{"compound": "orthorhombic tungsten molybdenum oxide (WMoO6)", "space_group": "Cmm2", "system": "+2% uniaxial strain along [100]", "method": "DFT-PBE", "computed band gap [eV]": 1.41}
{"compound": "tetragonal Al2AsSb", "space_group": "P-4m2", "method": "WC", "bulk modulus B_0 [GPa]": 62}
{"compound": "cubic Ge3N4 (germanium(IV) nitride)", "space_group": "I-43d", "system": "at 15 GPa", "method": "DFT (r2SCAN)", "a [Å]": 6.661, "crystal density [g/cm3]": 6.156, "mean NN distance [Å]": 1.815, "Ge-site bond length averaged over the 4 nearest neighbours [Å]": 1.815, "experiment": "Ge3N4 (rhombohedral, R-3) at ambient pressure: density = 5.25 g/cm³ (pycnometry)"}
{"compound": "Sn3SeTe2", "space_group": "P-3m1", "method": "DFT-PBEsol", "remark": "without LO-TO splitting", "ω_max(Γ) [cm⁻¹]": 142}
{"compound": "orthorhombic MgTiGeO5", "space_group": "Amm2", "system": "+1.2% biaxial strain in the (010) plane", "method": "SevenNet-l3i5 (machine-learned potential)", "V/N [A^3/atom]": 11.5}
{"compound": "CsCl-type MnZn", "method": "DFT-PBE", "near-Fermi-level density of states (DOS, window half-width ≈ 0.4 eV) [states/eV per atom]": 0.609, "maximum spin magnetic moment on a single atom [Bohr magnetons]": 3.369, "experiment": "Mn0.50Zn0.50 (alloy, β1, CsCl type, Pm-3m): ordered moment = 3.4 μB (for Mn, canted, total Mn moment, neutron diffraction)"}
{"compound": "orthorhombic lanthanum lutetium aluminum oxide (LaLuAl2O6)", "space_group": "Pmma", "system": "-3.6% biaxial strain in the (010) plane", "method": "SevenNet-0 (machine-learned potential)", "V/N [A^3/atom]": 10.1}
{"compound": "GeSb2Te4 (GST124)", "system": "freestanding sheet", "method": "DFT-PBEsol", "remark": "doubtful", "ionization energy [eV]": 5.05}
{"compound": "monoclinic beryllium cadmium mercury selenide (BeCd2HgSe4)", "space_group": "Pm", "method": "revPBE", "enthalpy of formation [eV per atom]": -0.53}
{"compound": "GaAlP2", "space_group": "P-4m2", "method": "DFT-PBE", "remark": "without LO-TO splitting", "ω_max(Γ) [cm⁻¹]": 442}
{"compound": "monoclinic platinum palladium selenide (PtPdSe4)", "space_group": "P2_1/c", "system": "+2% uniaxial strain along [001], other dimensions held", "method": "rev-vdW-DF2", "mean NN distance [Å]": 2.457, "shortest Pt–X distance (X in the first shell) [Å]": 2.468, "maximum distance from Pt to its first-shell neighbors [Å]": 2.479}
{"compound": "orthorhombic Se (selenium)", "space_group": "Pmma", "method": "DFT-PBE", "near-Fermi-level density of states (DOS, window half-width ≈ 0.2 eV) [states/eV per atom]": 0.496}
{"compound": "cubic barium strontium hafnium oxide (BaSrHf2O6)", "space_group": "Fm-3m", "method": "DFT-PBE", "V/N [A^3/atom]": 14.6}
{"compound": "orthorhombic V7WCN5", "space_group": "Amm2", "system": "+5.4% shear strain between [100] and [010]", "method": "DFT (r2SCAN)", "computed band gap [eV]": 0.00}
{"compound": "ZrTiH4", "space_group": "C2/m", "method": "TPSS", "computed band gap [eV]": 0.00}
{"compound": "monoclinic cadmium manganese zinc telluride (Cd2MnZnTe4)", "space_group": "Cm", "system": "+3% uniaxial strain along [100]", "method": "DFT-PBEsol", "total magnetic moment per atom [μB per atom]": 0.62}
{"compound": "rhombohedral cadmium mercury telluride (Cd6HgTe7)", "space_group": "R3m", "system": "+3% uniaxial strain along [0001]", "method": "DFT-PBE", "energy relative to the unstrained structure [meV atom⁻¹]": 4.784, "uniaxial stress σ (positive in tension) [GPa]": 1.433}
{"compound": "Ni3AgCu2Ge2", "space_group": "Pmm2", "method": "DFT-PBE", "enthalpy of formation [eV per atom]": -0.03}
{"compound": "monoclinic Pb2SSe", "space_group": "P2_1/m", "system": "-1.2% uniaxial strain along [001]", "method": "DFT-PBE", "effective mass of electrons [m0]": 0.14}
{"compound": "orthorhombic W-Mo compound W3Mo2", "space_group": "Fmmm", "method": "DFT-PBEsol", "V/N [A^3/atom]": 15.6}
{"compound": "rhombohedral lanthanum yttrium aluminum oxide (LaYAl2O6)", "space_group": "R32", "system": "+1% biaxial strain in the (0001) plane", "method": "DFT-PBE", "effective mass of electrons [m0]": 1.39}
{"compound": "hexagonal RbCa4AsO3", "space_group": "P-6m2", "system": "+1.6% uniaxial strain along [0001]", "method": "DFT-PBE", "a [Å]": 7.418, "length of lattice vector c [Å]": 4.791, "crystal density [g/cm3]": 2.681, "mean NN distance [Å]": 2.402, "shortest O–X distance (X in the first shell) [Å]": 2.187, "maximum distance from O to its first-shell neighbors [Å]": 2.239}
{"compound": "monoclinic gallium(III) oxide", "method": "PBEsol+D3(BJ)", "remark": "doubtful: it includes the strain energy of another functional's geometry", "enthalpy of formation [eV per atom]": -2.00, "experiment": "formation enthalpy = -1089.1 kJ/mol (monoclinic, 298 K)"}
{"compound": "In2GaAlP4", "space_group": "R3m", "method": "PBE+D3(BJ)", "enthalpy of formation [eV per atom]": -0.35}
{"compound": "SrMn2As2", "space_group": "P-3m1", "system": "spins alternating (11-20) planes", "method": "HSE03", "computed band gap [eV]": 0.81}
{"compound": "orthorhombic hafnium titanium oxide (HfTi3O8)", "space_group": "Cmmm", "system": "-0.75% uniaxial strain along [010]", "method": "DFT-PBEsol", "V/N [A^3/atom]": 10.8}
{"compound": "orthorhombic potassium lanthanum titanium oxide (KLaTi2O6)", "space_group": "Amm2", "method": "MACE-MPA-0+D3(BJ) (machine-learned potential)", "remark": "doubtful", "enthalpy of formation [eV per atom]": -3.29}
{"compound": "tetragonal Hf-Ag compound Hf2Ag", "space_group": "I4/mmm", "method": "DFT (r2SCAN)", "V/N [A^3/atom]": 20.3}
{"compound": "zinc blende mercuric selenide", "space_group": "F-43m", "method": "BLYP+D3(BJ)", "V/N [A^3/atom]": 29.0, "experiment": "volume = 27.98 Å³/atom (diffraction)"}
{"compound": "α-Si3N4", "space_group": "P31c", "system": "+1.5% biaxial strain in the (11-20) plane", "method": "PET-OMat-S (machine-learned potential)", "energy relative to the unstrained structure [meV atom⁻¹]": 6.516, "average in-plane normal stress (+ tensile, − compressive) [GPa]": 6.606}
{"compound": "hexagonal platinum germanide (Pt2Ge)", "space_group": "P6_3/mmc", "method": "DFT-PBE", "V/N [A^3/atom]": 15.9}
{"compound": "orthorhombic hafnium zirconium niobium nitride (Hf2ZrNb2N5)", "space_group": "Immm", "system": "+2.25% biaxial strain in the (001) plane", "method": "DFT-PBEsol", "V/N [A^3/atom]": 11.4}